First-principles data

Calculations on Mg6SnSiNF (space group F-43m) (-0.8% uniaxial strain along [111]) with revTPSS yield a strain energy per atom of 0.481 meV per atom and a stress along the uniaxial loading direction (positive for tension) of -0.885 GPa.

With LDA, we obtain for CaZn (space group Cmcm) (+2.4% shear strain between [100] and [010]) (remark: doubtful) an avg. Fermi velocity vF of 4.213 10⁵ m/s.

With mTASK, we obtain for SmO2 (space group C2/m) a maximum site-projected spin moment of 4.954 Bohr magnetons.

Calculations on ZrPt4Au4 (space group I4/mmm) (+0.75% shear strain between [100] and [001]) with PBEsol yield an average DOS within approximately ±0.2 eV of the Fermi level of 0.279 states/eV per atom, a strain energy per atom of 0.221 meV per atom and a shear stress of 0.575 GPa.

Calculations on V2GaS4 (space group I41/amd) (+1% uniaxial deformation along [110]) with PBEsol+DMFT yield a largest paramagnetic-state d-shell local moment at long times of 2.359 Bohr magnetons and a largest instantaneous d-electron local moment of 2.671 Bohr magnetons.

Calculations on SrGe2Te3 (space group P-3m1) with HSE12 yield a calculated direct gap Eg,dir of 1.746 eV, a mh* (harmonic average over directions) of 0.499 m_e, a shear modulus (VRH average) of 32.69 GPa, a VRH Young's modulus of 79.27 GPa, a C11 of 85.04 GPa and a C12 of 16.60 GPa.

Calculations on RuFeP4 (space group P2/m) (+1% biaxial strain parallel to (001)) with MACE-MPA-0 (machine-learned potential) yield a strain energy per atom of 3.256 meV per atom and a mean in-plane stress σ∥ (positive = tensile) of 3.728 GPa.

Calculations on C22H12S4 (space group P-1) with SG4 (remark: doubtful) yield a mh* (harmonic average over directions) of 4.091 m_e.

With sX-LDA, we obtain for CaPdAs (space group P-6m2) an average DOS within approximately ±0.2 eV of the Fermi level of 0.358 states/eV per atom and an avg. Fermi velocity vF of 7.785 10⁵ m/s.

Calculations on C8H4N2 (space group P21/c) with PET-OMat-S+D3(BJ) (machine-learned potential) yield an atomic volume of 10.9 Å³ per atom. As measured, C8H4N2 (P21/c) has a volume of 11.77 Å³/atom (293 K, diffraction).

With r2SCAN, we obtain for 1T-TiS2 (space group P-3m1) (+3% shear strain between [1-100] and [11-20]) an average DOS within approximately ±0.2 eV of the Fermi level of 0.074 states/eV per atom.

Calculations on Pt5NiP (space group P4/mmm) with SOGGA11 yield an atomic volume of 14.9 Å³ per atom.

Calculations on Ba2UP2O10 (space group C2/m) with LDA+U yield a mh* (harmonic average over directions) of 2.712 m_e.

With mBJ, we obtain for SnGeSeTe (space group R3m) (-2% biaxial strain parallel to (10-10)) a calculated direct gap Eg,dir of 0.453 eV.

With PET-OMAD-S (machine-learned potential), we obtain for GeSi8C (space group R3m) an atomic volume of 18.2 Å³ per atom.

With MACE-MPA-0 (machine-learned potential), we obtain for Pt5NiAs (space group P4/mmm) a K0 of 218 GPa.